Within PBE, LiBi (space group P4/mmm) is found to have a density of electronic states g(E) within roughly 0.2 eV on either side of the Fermi level of 0.335 states/eV per atom and an average vF of 12.67 10⁵ m/s.
Mo2Ti2CN (space group I-4m2, #119) was studied in r2SCAN, where its density of electronic states g(E) within roughly 0.2 eV on either side of the Fermi level equals 0.802 states/eV per atom, its shear modulus (VRH average) equals 81.07 GPa, its VRH Young's modulus equals 213.7 GPa, its c11 equals 410.3 GPa, its c12 equals 155.6 GPa and its c13 equals 136.5 GPa.
When Li (Im-3m) is measured, the plasma energy is 6.4 eV (by fitting optical data) and the plasma energy is 6.4 eV (Drude fit to optical data). Within RPBE, hcp Li (space group P63/mmc) is found to have a density of electronic states g(E) within roughly 0.2 eV on either side of the Fermi level of 0.492 states/eV per atom, an average vF of 7.722 10⁵ m/s, a polarization-averaged intraband plasma energy of 6.433 eV, an in-plane Drude plasma frequency of 6.341 eV, an ωp ∥ c of 6.614 eV and a (ρλ)_avg over directions of 9.957 10⁻¹⁶ Ω m².
Within WC, B2 PtSc (space group Pm-3m, #221) is found to have a density of electronic states g(E) within roughly 0.2 eV on either side of the Fermi level of 0.587 states/eV per atom and an average vF of 7.650 10⁵ m/s.
Measurements on V (Im-3m) find a plasma energy of 4.92 eV (from infrared Drude fit, optical). Within PBE, bcc V is found to have a density of electronic states g(E) within roughly 0.2 eV on either side of the Fermi level of 1.701 states/eV per atom, an average vF of 4.109 10⁵ m/s, a polarization-averaged intraband plasma energy of 8.411 eV and a (ρλ)_avg over directions of 3.380 10⁻¹⁶ Ω m².
Within PBE, rocksalt TiC is found to have a density of electronic states g(E) within roughly 0.2 eV on either side of the Fermi level of 0.150 states/eV per atom.
AgRuWTi (space group P4mm, #99) was studied in LDA, where its density of electronic states g(E) within roughly 0.2 eV on either side of the Fermi level equals 0.583 states/eV per atom and its average vF equals 3.314 10⁵ m/s.
MoP (space group P-6m2) was studied in PBE, where its density of electronic states g(E) within roughly 0.2 eV on either side of the Fermi level equals 0.384 states/eV per atom, its average vF equals 6.271 10⁵ m/s, its polarization-averaged intraband plasma energy equals 5.532 eV, its in-plane Drude plasma frequency equals 5.229 eV, its ωp ∥ c equals 6.094 eV and its (ρλ)_avg over directions equals 11.10 10⁻¹⁶ Ω m².